Computed values

tetragonal Ti2BiNaO6 in P4mm
functional: PW91
remark: doubtful: it relaxed to a cell whose proportions differ from the given one's by over 8%
cell volume per atom: 12.9 Å³ per atom

beta-Si3N4, +1% uniaxial deformation along [0001]
functional: non-SCC DFTB (tight binding)
cell volume per atom: 10.5 Å³ per atom
lab value: unstrained Si3N4 (P63/m): volume = 10.39 Å³/atom (150 K, diffraction)

rhombohedral TaTiC2 in R-3m, +3% equibiaxial strain in (0001)
functional: PBEsol
cell volume per atom: 10.9 Å³ per atom

orthorhombic HfSiC2 in Pmm2
functional: rev-vdW-DF2
cell volume per atom: 12.4 Å³ per atom